Computed values

SnGeSTe [Cm], (010) surface, 8.4 Å film; PBE; computed direct gap Eg,dir 1.033 eV
(010)-oriented TiO2-II surface, 11.0 Å film; PBEsol; CBM depth below vacuum 4.5 eV; vs experiment: TiO2 (rutile, P42/mnm): electron affinity = 4 eV
BiSb3Se3Te3 [P1], v_Sb^× (next to 4 Se and 2 Te), 30-atom cell, from the pure elements; r2SCAN+D3(BJ) (remark: doubtful); defect formation enthalpy ΔHf 1.3 eV
Sc3GaB5Al3N12 [P31m]; PBEsol; direction-averaged hole mass mh (harmonic mean) 0.952 m_e; highest Γ-point phonon frequency of the simulation cell 1095 1/cm
stannite-type Cu2ZnSnS4, v_Sn^×, 32-atom cell, from the pure elements; LAK (remark: doubtful: it includes the strain energy of another functional's geometry); defect formation enthalpy ΔHf 3.3 eV
(10-10)-oriented AlN surface, 10.8 Å film; HSEsol; ionisation energy 6.5 eV; vs experiment: AlN (P63mc): ionisation energy = 9.5 eV (air-exposed epitaxial film, unchanged after sputter and anneal, synchrotron ARUPS)
ordered LaNiGa1.5Al0.5 [Cmmm]; r2SCAN; density of states within about 0.2 eV of the Fermi energy 0.674 states/eV per atom
Sn7ZnO8 [Cm], sheet, 1 layer; PBE+D3(BJ); formation energy from the elements -1.2 eV/atom
gamma-Ag5Zn8, Cd_Zn (12-fold site), 1 in 16; PBEsol; lattice parameter a 9.275 Å; average distance from the dopant site to its 12 nearest neighbors 2.874 Å; atomic volume change ΔΩ/Ω0 1.565 %
TaNbO5 [Pmm2], neutral F interstitial, 28-atom cell; PBE (remark: doubtful: the run may have ended in a false, metastable or unconverged electronic or spin state); total magnetic moment per cell 0.003 μ_B; largest single-site spin moment (m_max) 0.000 μ_B
rutile GeO2, P_O, under -2% of biaxial strain in the (001) plane, 1 in 16; LDA; computed HOMO-LUMO energy gap ΔEHL 0.061 eV
AgAl3 [P4/mmm], v_Al^× (next to 12 Al), under -1% of biaxial strain in the (001) plane, 32-atom cell; PBE; average outward movement of the atoms coordinating the defect site -0.038 Å; maximum atomic displacement in the host lattice 0.041 Å
(11-20)-oriented ordered Mg0.5Zn0.5O surface [P3m1], 9.8 Å film; PBEsol; surface energy per unit area 1.2 J m-2
Fe [I4/mmm], Mn_Fe, 1 in 32; PBE; substitutional energy -0.2 eV
KSnP [P6_3mc], v_K^×, 24-atom cell; r2SCAN; average outward movement of the atoms coordinating the defect site 0.027 Å; maximum atomic displacement in the host lattice 0.058 Å
HfZrCu [I4mm], (100) surface, 9.5 Å film; PBE; work function Φ 3.6 eV
ordered Ge0.5Si0.5O2 [P-42_1m], Al_Si, 1 in 4; PET-OMat-S (machine-learned potential); substitutional energy 0.9 eV
Hf4TiSnS12 [P-1]; rev-vdW-DF2; formation energy from the elements -1.4 eV/atom
NbVMo2S8 [P-6m2], neutral V interstitial, 36-atom cell, from the pure elements; vdW-DF2 (remark: doubtful: it includes the strain energy of another functional's geometry); defect formation enthalpy ΔHf -0.7 eV
(010)-oriented MgZn2S3 surface [Cm], 11.5 Å film; SCAN; computed bandgap energy 3.3 eV
Na2S [Pnma], (010) surface, 6.5 Å film; LDA; ionisation energy 4.2 eV
ordered Na0.5Li0.5Ta0.25Nb0.75O3 [R3]; PBE; electron effective mass 1.29 m_e
B2 LuAu; WC; density of states within about 0.2 eV of the Fermi energy 0.491 states/eV per atom; mean Fermi speed 7.061 10⁵ m/s
TaWMo [Fmm2]; PBE; density of states within about 0.2 eV of the Fermi energy 0.474 states/eV per atom; mean Fermi speed 7.719 10⁵ m/s
TaSnSe4 [P2/m], sheet, 1 layer; vdW-DF-C09; density of states within about 0.2 eV of the Fermi energy 0.449 states/eV per atom
(11-20)-oriented rhombohedral BiAlO3 surface, 10.8 Å film; PBEsol; ionisation energy 5.8 eV
(110)-oriented Mg2ZnPd surface [Fm-3m], 11.4 Å film; r2SCAN; work function Φ 4.1 eV
(010)-oriented HfZr2MoC4 surface [Cm], 8.1 Å film; PET-OMAD-S (machine-learned potential); surface energy per unit area 3.1 J m-2
(110)-oriented Cs2SiF6 surface [Fm-3m], 12.5 Å film; optB88-vdW; computed bandgap energy 6.4 eV
Si4GeC3 [Cm], v_C^× (site 3 of 3), 32-atom cell, from the pure elements; PBE (remark: doubtful); defect formation enthalpy ΔHf 0.8 eV
(100)-oriented FeNbO4 surface [Cmmm], 13.0 Å film; MACE-MPA-0 (machine-learned potential) (remark: not the ground state); surface energy per unit area 1.1 J m-2
monteponite (CdO); PBEsol; bulk modulus K 146 GPa; vs experiment: bulk modulus = 150 GPa (powder, high-pressure X-ray diffraction)